Ba2Cd (I4/mmm): calculated and measured properties

Lattice constant c. Calculations give 15.47 Å with r2SCAN meta-GGA. Experiment gives 15.2 Å (diffraction).

Volume. Calculations give 44.7 Å³/atom with rev-vdW-DF2, 43.74 Å³/atom with PET-OMAD-S (machine-learned potential), 43.65 Å³/atom with DFT (PBEsol), 47.22 Å³/atom with DFT (PBE), 47.4 Å³/atom with r2SCAN meta-GGA, 45.93 Å³/atom with r2SCAN+rVV10, 46.76 Å³/atom with MACE-MPA-0 (machine-learned potential), 47.4 Å³/atom with r2SCAN+SOC and 43.62 Å³/atom with PBEsol+SOC. Measurements give 46.23 Å³/atom (diffraction).

Lattice constant a. Calculations give 4.286 Å with r2SCAN meta-GGA. Measurements give 4.272 Å (diffraction).